Formula; Symmetry; Method; Result; measured
Cu3Ba2O4Br2; I4/mmm; HSE06; maximum absolute local magnetic moment on Cu (atomic-sphere integration) 0.72 Bohr magnetons; -
wolframite-type iron(II) tungstate; -; HSE06; maximum absolute local magnetic moment on Fe (atomic-sphere integration) 3.46 Bohr magnetons; ordered moment = 4.75 μB (for Fe, at 30 K, by neutron diffraction, on a powder)
Zr3IBr7; P3m1; HSE06; maximum absolute local magnetic moment on Zr (atomic-sphere integration) 0.37 Bohr magnetons; -
MnCu2K2Br6; C2/m; HSE06; maximum absolute local magnetic moment on Mn (atomic-sphere integration) 4.55 Bohr magnetons; -
CaV2P4O14; P-1; HSE06; maximum absolute local magnetic moment on V (atomic-sphere integration) 1.54 Bohr magnetons; -
manganese(II) metasilicate; I41/a; HSE06; maximum absolute local magnetic moment on Mn (atomic-sphere integration) 4.33 Bohr magnetons; -
Mn2ZnMgO6; R3; HSE06; maximum absolute local magnetic moment on Mn (atomic-sphere integration) 2.65 Bohr magnetons; -
Ni(H2PO4)2·2H2O; P21/c; HSE06; maximum absolute local magnetic moment on Ni (atomic-sphere integration) 1.76 Bohr magnetons; -
VFr2Br6; I4/mmm; HSE06; maximum absolute local magnetic moment on V (atomic-sphere integration) 1.04 Bohr magnetons; -
IrRb2Br4F2; I4/mmm; HSE06; maximum absolute local magnetic moment on Ir (atomic-sphere integration) 0.52 Bohr magnetons; -
NiK3O2; P42/mnm; HSE06; maximum absolute local magnetic moment on Ni (atomic-sphere integration) 0.90 Bohr magnetons; -
MoInZnF6; P312; HSE06; maximum absolute local magnetic moment on Mo (atomic-sphere integration) 1.76 Bohr magnetons; -
MnFe2(PO4)2·2H2O; P-1; HSE06; "maximum absolute local magnetic moment on Mn (atomic-sphere integration) 4.26 Bohr magnetons; maximum absolute local magnetic moment on Fe (atomic-sphere integration) 3.47 Bohr magnetons"; -
Ga2FeAc3O9; P-3m1; HSE06; maximum absolute local magnetic moment on Fe (atomic-sphere integration) 4.01 Bohr magnetons; -
VMnBiO5; P-1; HSE06; maximum absolute local magnetic moment on Mn (atomic-sphere integration) 4.05 Bohr magnetons; -
Ba3RhN3; P63/m; HSE06; "maximum absolute local magnetic moment on Rh (atomic-sphere integration) 0.16 Bohr magnetons; maximum absolute local magnetic moment on N (atomic-sphere integration) 0.11 Bohr magnetons"; -
VNbF6; P-1; HSE06; "maximum absolute local magnetic moment on V (atomic-sphere integration) 2.24 Bohr magnetons; maximum absolute local magnetic moment on Nb (atomic-sphere integration) 0.54 Bohr magnetons"; -
K2FeH3P2O8F2; P21; HSE06; maximum absolute local magnetic moment on Fe (atomic-sphere integration) 4.11 Bohr magnetons; -
Sn2CeTlBr8; P2/m; HSE06; maximum absolute local magnetic moment on Ce (atomic-sphere integration) 0.99 Bohr magnetons; -
V3Tl2LiF12; R-3m; HSE06; maximum absolute local magnetic moment on V (atomic-sphere integration) 1.51 Bohr magnetons; -
MoTl2I6; R-3; HSE06; maximum absolute local magnetic moment on Mo (atomic-sphere integration) 2.16 Bohr magnetons; -
FeNbO4; C2/m; HSE06; maximum absolute local magnetic moment on Fe (atomic-sphere integration) 3.98 Bohr magnetons; -
Mn3Sb5O9I3; P-1; HSE06; maximum absolute local magnetic moment on Mn (atomic-sphere integration) 4.17 Bohr magnetons; -
MoTa2Te2S4; P3m1; HSE06; maximum absolute local magnetic moment on Ta (atomic-sphere integration) 0.37 Bohr magnetons; -